(100)-oriented KLiS surface [P4/nmm, #129], 12.8 Å film
functional: r2SCAN
calculated smallest direct gap: 3.114 eV

(010)-oriented As₂BIn₃Sb₂ surface [Cm, #8], 6.3 Å film
functional: HISS+SOC
calculated smallest direct gap: 0.873 eV

HfPt₃S₈ [C2/m, #12], sheet, 2 layers
functional: HSE06+D3
calculated smallest direct gap: 2.010 eV
hole conductivity effective mass (directional harmonic mean): 1.539 m_0

(110)-oriented LiRhSnZr surface [F4̄3m, #216], 9.0 Å film
functional: r2SCAN+rVV10
remark: doubtful: the gap is so narrow that the bands may be crossed or inverted
calculated smallest direct gap: 0.030 eV

(112̄0)-oriented Cd₂P₂Ra surface [P3̄m1, #164], 6.6 Å film
functional: HSE06
calculated smallest direct gap: 0.987 eV

(101̄0)-oriented AuCaSb surface [P6₃mc, #186], 12.1 Å film
functional: SG4
remark: doubtful: the gap is so narrow that the bands may be crossed or inverted
calculated smallest direct gap: 0.079 eV

Cd₃Mg₂S₂Se₃ [Cm, #8]
functional: HISS
calculated smallest direct gap: 2.559 eV
hole conductivity effective mass (directional harmonic mean): 0.577 m_0

In3Ga3SeTe5 [Cm], sheet, 2 layers
functional: HISS
calculated smallest direct gap: 2.096 eV

(100)-oriented B₂Ca₂O₇Si surface [P4̄2₁m, #113], 3.5 Å film
functional: HSEsol
calculated smallest direct gap: 5.632 eV

(010)-oriented K₄O₄Th surface [C2/m, #12], 7.5 Å film
functional: HSE06
calculated smallest direct gap: 2.253 eV

(100)-oriented S₂Sc₂Se surface [Immm, #71], 3.7 Å film
functional: HSE12s
calculated smallest direct gap: 2.671 eV

Bi₂Se₂Te [R3m, #160]
functional: TASK
calculated smallest direct gap: 1.144 eV
measured: Bi2Se2Te (alloy, R-3m): band gap = 0.25 eV (ARPES at 10-80 K)